Simulation summary

zinc-blende InSb in F-43m, +3% biaxial strain in the (001) plane
functional: revTPSS
ΔE vs. the undeformed cell: 9.094 meV per atom
average in-plane stress (tensile positive): 1.512 GPa

ordered Mg0.5Zn0.5Se in P3m1, no. 156
functional: GGA-PBEsol
V/N: 24.3 A^3/atom

rhombohedral potassium niobate in R3m, no. 160
functional: RPBE
total energy with respect to the Pm-3m structure: -29.22 meV per atom

KPrH2 in P-3m1
functional: GGA-PBEsol
remark: without LO-TO splitting
ω_max(Γ): 748 1/cm

ordered W0.75Mo0.25 in P2/m, no. 10, uniaxial [100] strain of -1.5%
functional: GGA-PBE
density of states within about 0.2 eV of the Fermi energy: 0.497 states/eV per atom

BST50 in Amm2, no. 38, biaxial ε_∥ = -0.5%, (010) plane
functional: GGA-PBEsol
harmonic mean of the directional hole effective masses: 1.192 m_e
ΔE vs. the undeformed cell: 0.745 meV per atom
average in-plane stress (tensile positive): -1.808 GPa

antiperovskite Na3OCl, biaxial ε_∥ = +2%, (001) plane
functional: GGA-PBE
V/N: 19.6 A^3/atom
measured: unstrained Na3OCl (Pm-3m): volume = 18.18 Å³/atom (diffraction)

lead scandium tantalate in P4/mmm, no. 123
functional: DFT-LDA
lowest optical phonon frequency at Γ (imaginary shown as negative): -131.8 1/cm
relative permittivity ε_r (electronic contribution, averaged over directions): 7.115

Mo2SSeTe2 in P3m1, no. 156
functional: DFT-LDA
V/N: 20.8 A^3/atom

PbMnCl2I2, 2D sheet, under an in-plane biaxial strain of +4.8%
functional: revPBE
CBM effective mass: 2.30 m_e

MgSiN2 in P3m1
functional: HSE
calculated band gap: 2.87 eV
measured: MgSiN2 (Pna21): band gap = 5.6 eV (X-ray emission and absorption)

tetragonal strontium hafnate in I4/mcm, no. 140
functional: DFT-LDA
calculated E_g^dir: 3.961 eV
measured: SrHfO3 (Pnma): band gap = 6.1 eV (film, spectroscopic ellipsometry)